| Compound | Symmetry | Case | Method | Result | observed |
|---|---|---|---|---|---|
| CdLi2As2 | #186 | - | r²SCAN+rVV10 | net magnetic moment μ 0.00 μB/atom | - |
| KCsSe | #62 | - | hybrid DFT (HSE06) | formation energy -1.20 eV atom⁻¹ | - |
| BaCaTc2O6 | I4/mcm | - | DFT (r2SCAN) | formation energy -2.37 eV atom⁻¹ | - |
| lithium orthozirconate (Li4ZrO4) | #63 | ion: Li, by: vacancy | the learned potential PET-MAD (on structures that it relaxed and DFT didn't) | Em for Li vacancy migration (ML potential) 0.74 eV; ML-potential V_Li diffusion barrier E_mig for transport in all three directions 0.83 eV | - |
| Mn2TlAsTe | P4/mmm | - | r²SCAN+rVV10 | ρ 6.77 g/cm^3; E_hull (compound itself excluded from the hull) 21 meV/atom; E_coh per atom 3.37 eV atom⁻¹ | - |
| NiOsF6 | R-3 | - | r²SCAN+U | net magnetic moment μ 0.00 μB/atom | - |
| GaAgI4 | #82 | - | DFT (r2SCAN) | formation energy -0.52 eV atom⁻¹ | - |
| AgK2F6 | #12 | - | hybrid DFT (HSE06) | net magnetic moment μ 0.00 μB/atom | - |
| VTi2CrO8 | #5 | - | DFT (r2SCAN) | formation energy -2.85 eV atom⁻¹ | - |
| Li2SrMgP2O8 | #147 | - | DFT (r2SCAN) | calculated lowest direct bandgap 6.80 eV | - |
| Ni3Li5O8 | #8 | - | DFT (r2SCAN) | formation energy -1.61 eV atom⁻¹ | - |
| Pd2NiO3 | #123 | - | r²SCAN+U | mean atomic volume 12.2 Å3/atom | - |
| CdNa2Se2 | #45 | - | hybrid DFT (HSE06) | calculated energy gap 2.34 eV | - |
| LuPbKF6 | #174 | - | DFT-PBE | mean atomic volume 14.6 Å3/atom | - |
| spinel manganese chromite | - | - | DFT-PBE | mean atomic volume 10.8 Å3/atom | volume = 10.72 Å³/atom (diffraction) |
| W12P7 | #174 | - | DFT-PBE | net magnetic moment μ 0.00 μB/atom | - |